We ran GGA-PBEsol on the (010) face of yttrium scandium indium nitride YScInN₃ (space group Imm2) (thickness t = 7.0 Å) and found that its ionization potential is 3.92 eV. In the lab, WS2 (R3m) shows an ionisation energy of 5.74 eV (film, 1 layer). When a freestanding sheet of tungsten sulfide WS₂ (space group P6₃/mmc) (2 ML) is calculated with GGA-PBE, the ionization potential is 5.12 eV.